Simulation summary

[SevenNet-l3i5 (machine-learned potential)] Li4YNbO6 (space group C2): lowest zone-centre optic mode frequency (negative when imaginary) = 40.74 cm^-1
[PBE] YCl3, sheet, +1.5% biaxial strain in its plane: average distance from each atom to its closest neighbor = 2.665 Å, vertical height h between the lowest and highest atoms = 2.988 Å, shortest bond length from Cl to its first coordination sphere = 2.665 Å, largest Cl–ligand distance in the first coordination shell = 2.665 Å
[PET-MAD-S 1.6 (machine-learned potential)] AuInSn3 (space group Cc), biaxially strained by +1% in the (100) plane: atomic volume = 25.4 Å3/atom
[optB86b-vdW] VTiCN (space group Cm): DOS near EF (about ±0.4 eV) = 0.445 states/eV per atom
[PBE] BiFe2AlO6 (space group R3), biaxially strained by -0.8% in the (0001) plane: magnetization M = 0.00 μB per atom
[HSE06] Ga3Al2P3As2 (space group R3m): computed direct gap Eg,dir = 2.236 eV
[PBEsol] Y3AlIn2N6 (space group P31m): mh* (harmonic average over directions) = 2.157 m_e
[PBEsol] Pd2Au (space group Immm), [100]–[010] shear strain: +2.25% (remark: without LO-TO splitting): highest-frequency Γ mode without LO–TO splitting = 184 cm^-1
[MS2] PdPtSbBi (space group P3m1): DOS near EF (about ±0.2 eV) = 0.549 states/eV per atom, mean Fermi speed = 7.013 10⁵ m/s
[r2SCAN] NbNBr (space group Pmn21), +0.5% uniaxial strain along [100]: DOS near EF (about ±0.2 eV) = 0.423 states/eV per atom
[optB88-vdW] Sc2AlN3 (space group Immm): electron effective mass m* = 0.33 m_e
[PBE] LiZnC12 (space group P6/mmm): atomic volume = 13.5 Å3/atom
[PBE] hafnia (space group Pbcn): atomic volume = 12.5 Å3/atom; vs experimental value: HfO2 (P21/c): volume = 11.53 Å³/atom (diffraction)
[MS2] Ag12Sn3Sb (space group Pmm2): DOS near EF (about ±0.4 eV) = 0.245 states/eV per atom
[GLLB-SC] ordered In0.25Al0.75P0.5As0.5 (space group Pmm2), +1.6% [100] uniaxial strain: mh* (harmonic average over directions) = 0.309 m_e
[PBE+U] lithium chromium oxide (space group C2/m): largest single-site spin moment (m_max) = 2.887 Bohr magnetons; vs experimental value: LiCrO2 (R-3m): ordered moment = 2.68 μB (for Cr, neutron diffraction)
[PBE] tetragonal perovskite PTO, biaxially strained by -2.4% in the (110) plane: lattice constant a = 3.813 Å, lattice parameter c = 4.637 Å, density = 7.470 g/cm^3, average distance from each atom to its closest neighbor = 1.988 Å, shortest bond length from Ti to its first coordination sphere = 1.753 Å, largest Ti–ligand distance in the first coordination shell = 1.753 Å; vs experimental value: unstrained PbTiO3 (P4mm): density = 7.9 g/cm³ (single crystal); unstrained PbTiO3 (tetragonal perovskite, P4mm): a = 3.902, c = 4.156 Å (single crystal, 298 K, neutron diffraction)
[SevenNet-0 (machine-learned potential)] VFe2Hf (space group Fm-3m): lowest zone-centre optic mode frequency (negative when imaginary) = 150.9 cm^-1
[SevenNet-0 (machine-learned potential)] α-silicon nitride, biaxially strained by -1.2% in the (0001) plane: atomic volume = 10.5 Å3/atom; vs experimental value: unstrained Si3N4 (P31c): volume = 10.49 Å³/atom (diffraction)
[PBE+D3(BJ)] ordered MoS0.75SeTe0.25 (space group Cm), -0.8% [010] uniaxial strain: computed direct gap Eg,dir = 1.045 eV
[PBE] TiTaCu2 (space group Fm-3m) (remark: without LO-TO splitting): highest-frequency Γ mode without LO–TO splitting = 224 cm^-1
[LDA] TaCuS2 (space group P6_3mc), +3% biaxial strain parallel to (0001), zero out-of-plane strain (remark: doubtful): DOS near EF (about ±0.2 eV) = 0.050 states/eV per atom
[r2SCAN] ordered GaP0.5Sb0.5 (space group P-4m2): elastic stiffness coefficient c33 = 111.1 GPa, elastic stiffness coefficient c44 = 52.75 GPa, Poisson's ratio (Hill) = 0.239, empirical Vickers hardness estimate = 6.513 GPa, polycrystalline P-wave velocity = 5.032 km s⁻¹, polycrystalline shear wave velocity = 2.946 km s⁻¹
[LDA] MnCo6 (space group Cmcm) (remark: doubtful): magnetization M = 0.81 μB per atom
[PBE+U] Li3Fe3SbO8 (space group C2/m): largest single-site spin moment (m_max) = 4.290 Bohr magnetons
[Tersoff (force field)] ordered Ge0.75Si0.25 (space group P-6m2), ε = +2% along [0001], all other strain components zero (remark: without LO-TO splitting): highest-frequency Γ mode without LO–TO splitting = 476 cm^-1
[PBEsol] TiRuO4 (space group Pmn2_1), -0.75% [001] uniaxial strain: largest O–ligand distance in the first coordination shell = 1.985 Å, ⟨ε⊥⟩ = 0.323 %
[LDA] cubic rubidium sulfide: isotropic shear modulus μ (Hill approximation) = 8.73 GPa, E_Hill = 23.33 GPa, elastic stiffness coefficient c11 = 39.26 GPa, elastic stiffness coefficient c12 = 15.86 GPa, elastic stiffness coefficient c44 = 7.17 GPa
[LDA] ZrGeTe (space group P4/nmm): elastic stiffness coefficient c44 = 81.36 GPa
[PBEsol] wurtzite zinc selenide: computed direct gap Eg,dir = 1.268 eV; vs experimental value: band gap = 2.8 eV (wurtzite)
[PBEsol] CsMn2P2 (space group I4/mmm): DOS near EF (about ±0.2 eV) = 0.675 states/eV per atom, degree of spin polarisation around EF = -68.61 %, largest single-site spin moment (m_max) = 1.801 Bohr magnetons; vs experimental value: ordered moment = 2.94 μB (for Mn, 3.5 K, neutron powder diffraction)
[PW91] Ba2PbTiO6 (space group Fm-3m): electron effective mass m* = 0.35 m_e